DFT results

Q: What does PBEsol on HSE06 bands+SOC give for half-Heusler ZnLiAs?
A: The electron mobility at 300 K (mean over directions) is 798.2 cm²/(V s) and the hole mobility at 300 K (mean over directions) is 203.8 cm²/(V s).
When ZnLiAs (F-43m) is measured, the electron mobility is 4.8 cm²/(V s) and the hole mobility is 30 cm²/(V s) (1e+17 carriers per cm³, 295 K, Hall mobility, Hall effect).

Q: What does WC give for InCuSe<sub>2</sub> in I-42m, no. 121?
A: The formation energy is -0.3 eV per atom.
Experimentally, InCuSe2 (I-42d) has a formation enthalpy of -200 kJ/mol.

Task: estimate the r²SCAN+D3(BJ) result for Al<sub>2</sub>ZnSe<sub>4</sub> in P-42m, no. 111.
Answer: mean electronic relative permittivity 5.690, long-wavelength refractive index (mean over directions) 2.385 and birefringence (extraordinary less ordinary index) 0.003

Q: What does WC give for TaWC<sub>2</sub> in Pmm2, no. 25?
A: The density of states within about 0.2 eV of the Fermi level is 0.624 states/eV per atom and the mean Fermi velocity is 3.658 10⁵ m/s.

Task: estimate the DFT-PBEsol result for LiSeAsS in Pm, no. 6.
Answer: volume 20 Å³ per atom

Q: What does GFN1-xTB (tight binding) give for ZrSe<sub>2</sub> in P2<sub>1</sub>/m, no. 11 (remark: doubtful: it relaxed to a cell whose proportions differ from the given one's by over 8%)?
A: The volume is 23 Å³ per atom.

Task: estimate the DFT-PBEsol result for Al<sub>3</sub>CoTa<sub>2</sub> in R-3m, no. 166 (remark: without LO-TO splitting).
Answer: highest zone-center phonon 552 cm⁻¹

Q: What does DFT-r2SCAN give for CdCu<sub>2</sub>GeS<sub>2</sub>Se<sub>2</sub> in Fmm2, no. 42?
A: The density is 5.189 g/cm³, the mean distance to the nearest neighbour is 2.342 Å, the lattice constant a is 7.945 Å, the lattice constant b is 7.974 Å, the lattice constant c is 10.79 Å and the mean distance from the Ge site to its 4 nearest neighbours is 2.328 Å.

Q: What does DFT (LDA) give for ordered Sn<sub>0.25</sub>Si<sub>0.75</sub> in P-4m2, no. 115 ([100] axis strained uniaxially by -3%)?
A: The energy relative to the unstrained cell is 8.302 meV/atom and the uniaxial stress, positive in tension is -3.637 GPa.

Task: estimate the DFT-PBEsol result for ordered Ba<sub>0.5</sub>Ca<sub>0.5</sub>Se in P6<sub>3</sub>/mmc, no. 194.
Answer: lowest optical phonon at the zone centre (negative if imaginary) 53.58 cm⁻¹, mean lattice thermal conductivity at 300 K 3.809 W/(m K), lattice thermal conductivity across the c axis at 300 K 3.713 W/(m K), lattice thermal conductivity along the c axis at 300 K 4.002 W/(m K) and mean lattice thermal conductivity at 300 K with a single isotope of each element 3.909 W/(m K)

Task: estimate the DFT-r2SCAN result for Ca2LaTaO6 in R-3 (remark: without LO-TO splitting).
Answer: highest zone-center phonon 764 cm⁻¹

Q: What does DFT-PBEsol give for In<sub>4</sub>AuAgCa<sub>6</sub> in I4/mmm, no. 139?
A: The volume is 26 Å³ per atom.